Computed values

When Ga2Ca3As2S2 [R-3m] is calculated with HSE06, the theoretical energy band gap is 1.40 eV.
Experimentally, MgCaLiSiN3 (C2/m) has a band gap of 4.6 eV (powder, doped, UV/vis reflectance edge). We ran HSEsol on MgCaLiSiN3 [C2/m] and found that its theoretical energy band gap is 4.33 eV.